DFT results

PBEsol run on CrSb2 (Pnn2) finished: atomic volume = 21.8 Å3/atom [expt.: CrSb2 (Pnnm): volume 22.59 Å³/atom (diffraction)]
PBE+U run on Ti3CoLa2O10 (I-4m2) finished: atomic volume = 12.7 Å3/atom
PET-MAD-S 1.6 (machine-learned potential) run on rutile rhodium dioxide finished: atomic volume = 10.4 Å3/atom
MACE-MPA-0 (machine-learned potential) run on M'-lutetium tantalate (remark: doubtful: it relaxed to a cell whose proportions differ from the given one's by over 8%) finished: atomic volume = 12.6 Å3/atom [expt.: volume 11.92 Å³/atom (diffraction)]
PET-OMAD-S (machine-learned potential) run on SiAl2 (P-3m1) finished: atomic volume = 15.4 Å3/atom
PBE run on PbHfO3 (Pbam), +0.5% uniaxial strain along [010] finished: atomic volume = 14.3 Å3/atom [expt.: unstrained PbHfO3 (Pbam): volume 14.12 Å³/atom (diffraction)]
PBE+D3(BJ) run on WVS4 (P-6m2) finished: atomic volume = 16.9 Å3/atom
GFN1-xTB (tight binding) run on titanium dioxide (anatase), at 8 GPa finished: atomic volume = 9.6 Å3/atom [expt.: TiO2 (I41/amd) at ambient pressure: volume 11.37 Å³/atom (298 K, diffraction)]
PBEsol run on MgZr3 (Pm-3m) finished: atomic volume = 21.6 Å3/atom
MACE-MPA-0 (machine-learned potential) run on Co3NiCu2 (Cm), +1% uniaxial strain along [010] finished: atomic volume = 11.3 Å3/atom
PBE+U run on Ru4GdB4 (P42/n) finished: atomic volume = 12.5 Å3/atom
PBEsol run on TiTa3Co8 (P-4m2) finished: atomic volume = 12.1 Å3/atom
rVV10 run on Sn3ZnO4 (P4mm) finished: atomic volume = 18.1 Å3/atom
PET-OMat-S (machine-learned potential) run on SnGeTe2 (P4/mmm), -1% biaxial strain in the (100) plane finished: atomic volume = 29.7 Å3/atom
PBEsol run on AlInAg2Se4 (Ama2) finished: atomic volume = 25.8 Å3/atom
PBEsol run on Nb2Ta2CN3 (I4/mmm) finished: atomic volume = 10.6 Å3/atom